Simulation summary

DFT (PBE) run on Nb1 O8 Ti1 V2 (Pmmm), +1.6% [100] uniaxial strain finished: electronic density of states near the Fermi level (within about 0.4 eV) = 0.504 states/eV per atom, DOS spin polarization near E_F = 81.31 %, max. atomic spin moment m_s = 1.354 μB, E(ε) − E(0) = 2.588 meV per atom, σ_uniaxial (tensile > 0) = 4.617 GPa
MS2 run on PbZrO₃ (lead zirconium oxide) (Pm3̄m), in the PbTiO₃ lattice finished: effective mass of electrons = 0.24 m0
SevenNet-l3i5 (machine-learned potential) run on AlTaO₄ (aluminium tantalate) (Cm), ordered, space group Cm, 50% unlike pairs finished: V/N = 13.1 Å³/atom [expt.: AlTaO4 (C2/m): volume 11.73 Å³/atom (diffraction)]
r2SCAN+rVV10 run on H2 Ni1 O2 (P3m1) (remark: not the ground state) finished: net magnetization = 0.40 Bohr magnetons per atom